Simulation summary

| formula | symmetry | method | remark | computed band gap [eV] | measured |
|---|---|---|---|---|---|
| TiVN | I4̄m2, No. 119 | r2SCAN | - | 0.00 | - |
| CsCuS₄ | P2₁2₁2₁, No. 19 | HSE06 | - | 2.94 | - |
| NbRh₃Ga₂ | P2₁/m, No. 11 | r2SCAN | - | 0.00 | - |
| Sr₃₂Mg₁₅SiP₃₂ | Cm, No. 8 | LAK | - | 1.14 | - |
| Bi2Si3S9 | P63/m | HSE06+D3 | - | 2.77 | - |
| FeSi | Pnma, No. 62 | r2SCAN | - | 0.00 | FeSi (ε, B20, P213): band gap = 0.06 eV |
| beta-Ga₂O₃ | - | an optimally tuned hybrid with spin-orbit coupling | - | 5.12 | band gap = 4.9 eV (monoclinic) |
| ErBeAl | P6₃mc, No. 186 | r2SCAN | 4f levels left out | 0.00 | - |
| AgHfF₇ | P2₁, No. 4 | HSE06 | - | 2.39 | - |
| NaRhSi | P4/nmm, No. 129 | r2SCAN+rVV10 | - | 0.00 | - |
| Pb₂La₁₅Ga₂Al₁₃O₄₈ | R3, No. 146 | r2SCANh | - | 4.56 | - |
| WRe16OsAs42 | Cm | HSE06 | - | 0.00 | - |
| KNa₃Ba₄B₂₄Se₄ | C2, No. 5 | HSE06 | - | 0.98 | - |
| Ge₂SeS | P2₁/m, No. 11 | HSE06 | - | 1.42 | Ge2SeS (alloy, Pnma): band gap = 1.28 eV (optical absorption) |
| AcSn₃ | I4/mmm, No. 139 | r2SCAN | - | 0.00 | - |
| Mo2N | C2/m | HSE06 | - | 0.00 | Mo2N (phase not stated): band gap = 0 eV (a metal, no gap) |